PdMnF6 (R-3) / r²SCAN (remark: the magnetic order is undecided) / max. atomic moment: 2.37 μB / saturation magnetic polarisation Js: 0.12 T / energy change from FM to the most stable non-FM ordering: -16 meV per magnetic atom
CuNi2Sb2O10H4 (P2_1/c) / r²SCAN / max. atomic moment: 1.65 μB / saturation magnetic polarisation Js: 0.00 T / energy change from FM to the most stable non-FM ordering: -8 meV per magnetic atom
YCo4B (P6/mmm) / GGA-PBE / max. atomic moment: 1.66 μB / saturation magnetic polarisation Js: 0.57 T / magnitude of the spin polarization at the Fermi level: 69 % / energy change from FM to the most stable non-FM ordering: 22 meV per magnetic atom [experiment: ordered moment 1.6 μB (powder, for Co, neutron diffraction), saturation moment per atom 0.442 μB (CeCo4B type, 4.2 K)]
Ti2CrO6 (P4_2/mnm) / GGA-PBE / max. atomic moment: 1.65 μB / saturation magnetic polarisation Js: 0.25 T / magnitude of the spin polarization at the Fermi level: 100 % / energy change from FM to the most stable non-FM ordering: 18 meV per magnetic atom
UGdBa2O6 (Fm-3m) / r²SCAN+U (remark: the magnetic order is undecided) / max. atomic moment: 6.82 μB / saturation magnetic polarisation Js: 0.55 T / energy change from FM to the most stable non-FM ordering: 0.0 meV per magnetic atom
FeCl3 (C2/m) / r²SCAN+rVV10 / max. atomic moment: 3.78 μB / saturation magnetic polarisation Js: 0.00 T / energy change from FM to the most stable non-FM ordering: -16 meV per magnetic atom [experiment: FeCl3 (rhombohedral): ordered moment 4.3 μB (for Fe, neutron diffraction)]
KMnI3 (Pnma) / r²SCAN+U / max. atomic moment: 4.61 μB / saturation magnetic polarisation Js: 0.00 T / energy change from FM to the most stable non-FM ordering: -1 meV per magnetic atom
CoF3 (C2/m) / PBE+U / max. atomic moment: 3.00 μB / saturation magnetic polarisation Js: 0.00 T / energy change from FM to the most stable non-FM ordering: -189 meV per magnetic atom [experiment: CoF3 (rhombohedral VF3 type, R-3c): ordered moment 4.4 μB (for Co, neutron diffraction)]
BaCr2As2 (I4/mmm) / GGA-PBE / max. atomic moment: 2.54 μB / saturation magnetic polarisation Js: 0.00 T / magnitude of the spin polarization at the Fermi level: 0.0 % / energy change from FM to the most stable non-FM ordering: -121 meV per magnetic atom [experiment: ordered moment 1.88 μB (ThCr2Si2 type tetragonal, for Cr, 2 K, powder neutron diffraction)]
MnNiF4 (I4_1md) / r²SCAN / max. atomic moment: 4.17 μB / saturation magnetic polarisation Js: 0.00 T / energy change from FM to the most stable non-FM ordering: -44 meV per magnetic atom
Co2Ni3Ga6 (P4/mmm) / r²SCAN / max. atomic moment: 1.01 μB / saturation magnetic polarisation Js: 0.00 T / magnitude of the spin polarization at the Fermi level: 0.0 % / energy change from FM to the most stable non-FM ordering: -21.8 meV per magnetic atom
V2LiO4 spinel / r²SCAN / max. atomic moment: 1.17 μB / saturation magnetic polarisation Js: 0.51 T / magnitude of the spin polarization at the Fermi level: 99 % / energy change from FM to the most stable non-FM ordering: 8 meV per magnetic atom
MoCoLiCl6 (P321) / r²SCAN+U+rVV10 / max. atomic moment: 2.66 μB / saturation magnetic polarisation Js: 0.00 T / energy change from FM to the most stable non-FM ordering: -54 meV per magnetic atom
FeNiKF6 (R-3m) / r²SCAN+U / max. atomic moment: 4.04 μB / saturation magnetic polarisation Js: 0.00 T / energy change from FM to the most stable non-FM ordering: -106 meV per magnetic atom
FeO2H (Cmc2_1) / r²SCAN+U+rVV10 / max. atomic moment: 3.88 μB / saturation magnetic polarisation Js: 0.00 T / energy change from FM to the most stable non-FM ordering: -216 meV per magnetic atom [experiment: FeO2H (α (goethite), Pnma): ordered moment 4 μB (for Fe); FeO2H (α, goethite, Pnma): saturation magnetisation 0.0025 T (298 K, approximate, weak ferromagnetism of antiferromagnet)]
BiUTe (P4/nmm) / r²SCAN+rVV10 (remark: the magnetic order is undecided) / max. atomic moment: 2.72 μB / saturation magnetic polarisation Js: 0.37 T / magnitude of the spin polarization at the Fermi level: 73 % / energy change from FM to the most stable non-FM ordering: 2 meV per magnetic atom [experiment: saturation moment per atom 0.7333 μB (single crystal, along c, 2 K, VSM magnetisation against field)]
NbMn6Ge6 (Immm) / r²SCAN / max. atomic moment: 2.46 μB / saturation magnetic polarisation Js: 0.88 T / magnitude of the spin polarization at the Fermi level: 18 % / energy change from FM to the most stable non-FM ordering: 32.9 meV per magnetic atom
V2MnO7 (R-3) / r²SCAN+U / max. atomic moment: 2.56 μB / saturation magnetic polarisation Js: 0.00 T / energy change from FM to the most stable non-FM ordering: -1 meV per magnetic atom
CuB2C8N8 (C2/m) / r²SCAN+rVV10 (remark: the magnetic order is undecided) / max. atomic moment: 0.75 μB / saturation magnetic polarisation Js: 0.04 T / energy change from FM to the most stable non-FM ordering: 0.0 meV per magnetic atom
K2Mn4S5 (C2/m) / r²SCAN / max. atomic moment: 3.94 μB / saturation magnetic polarisation Js: 0.00 T
L10 PdCr / r²SCAN / max. atomic moment: 3.33 μB / saturation magnetic polarisation Js: 0.00 T / magnitude of the spin polarization at the Fermi level: 0.0 % / energy change from FM to the most stable non-FM ordering: -330 meV per magnetic atom
CuZr (Pm-3m) / GGA-PBE / max. atomic moment: 0.20 μB / saturation magnetic polarisation Js: 0.13 T / magnitude of the spin polarization at the Fermi level: 8 % / energy change from FM to the most stable non-FM ordering: 2 meV per magnetic atom
MnSe (P4/nmm) / HSE / max. atomic moment: 4.33 μB / saturation magnetic polarisation Js: 0.00 T / energy change from FM to the most stable non-FM ordering: -245 meV per magnetic atom
Fe3Sr2O3S2 (Pbam) / r²SCAN / max. atomic moment: 3.20 μB / saturation magnetic polarisation Js: 0.00 T / energy change from FM to the most stable non-FM ordering: -60 meV per magnetic atom [experiment: ordered moment 3.6 μB (for Fe, 2 K, neutron powder diffraction)]
AgCrCs4As3 (P2_1/m) / r²SCAN / max. atomic moment: 3.39 μB / saturation magnetic polarisation Js: 0.00 T / energy change from FM to the most stable non-FM ordering: -76.2 meV per magnetic atom
GdTe2 (Pbcm) / r²SCAN / max. atomic moment: 7.04 μB / saturation magnetic polarisation Js: 0.00 T / magnitude of the spin polarization at the Fermi level: 0.0 % / energy change from FM to the most stable non-FM ordering: -1 meV per magnetic atom
Fe2MnP2 (I4/mmm) / GGA-PBE / max. atomic moment: 3.81 μB / saturation magnetic polarisation Js: 0.69 T / magnitude of the spin polarization at the Fermi level: 21 % / energy change from FM to the most stable non-FM ordering: 61 meV per magnetic atom
RhFe7H (Pmm2) / r²SCAN / max. atomic moment: 3.14 μB / saturation magnetic polarisation Js: 2.33 T / magnitude of the spin polarization at the Fermi level: 35 % / energy change from FM to the most stable non-FM ordering: 38 meV per magnetic atom
Bi4Ni3Gd3 (I-43d) / r²SCAN (remark: the magnetic order is undecided) / max. atomic moment: 7.10 μB / saturation magnetic polarisation Js: 0.36 T / magnitude of the spin polarization at the Fermi level: 7 % / energy change from FM to the most stable non-FM ordering: -11 meV per magnetic atom
ZnMnSe2 (P3m1) / r²SCAN / max. atomic moment: 4.24 μB / saturation magnetic polarisation Js: 0.00 T / energy change from FM to the most stable non-FM ordering: -94 meV per magnetic atom
UB4H16 (I422) / r²SCAN+rVV10 (remark: the magnetic order is undecided) / max. atomic moment: 1.73 μB / saturation magnetic polarisation Js: 0.16 T / magnitude of the spin polarization at the Fermi level: 100 %
VOCl (Pmmn) / r²SCAN+rVV10 / max. atomic moment: 1.48 μB / saturation magnetic polarisation Js: 0.00 T / energy change from FM to the most stable non-FM ordering: -19.2 meV per magnetic atom [experiment: ordered moment 1.3 μB (for V, roughly, at 2 K, by neutron diffraction, on a powder)]